Calculated properties

1. Sr$_2$IrZn [Amm2, no. 38]: r2SCAN+rVV10 net magnetization 0.00 μB per atom
2. Na$_2$La$_2$Pd$_{24}$As$_{16}$O [Amm2, no. 38], no spin: DFT-r2SCAN heat of formation -0.54 eV atom⁻¹
3. Sr$_4$Ta$_2$O$_9$ [P$\bar{3}$c1, no. 165], compare: structure: LDA against the same structure relaxed again ΔE (LDA) relative to the lower-lying structure reported for this attempt 46 meV per atom
4. YPd$_6$Cd$_5$ [P2/m, no. 10]: DFT-r2SCAN K$_0$ 118 GPa
5. Li$_5$AlSi$_2$O$_8$ [P2$_1$, no. 4]: G₀W₀@r2SCAN theoretical lowest direct G₀W₀ quasiparticle gap including SOC 8.35 eV, theoretical energy difference between the lowest direct and fundamental quasiparticle gaps (G₀W₀ including spin–orbit coupling) 0.00 eV
6. CaAg2Te2 [P-3m1]: G₀W₀@r2SCAN (with r2SCAN's spin-orbit coupling added) theoretical lowest direct G₀W₀ quasiparticle gap including SOC 1.78 eV, theoretical energy difference between the lowest direct and fundamental quasiparticle gaps (G₀W₀ including spin–orbit coupling) 0.00 eV
7. strontianite (SrCO3) [Pnma]: DFT-r2SCAN cell volume per atom 12.9 A^3/atom [experimental value: volume = 12.84 Å³/atom (diffraction)]
8. CuHgTe2 [I-42d]: HSE06+D3 mass density 7.71 g cm⁻³, energy above the convex hull of competing phases 102 meV per atom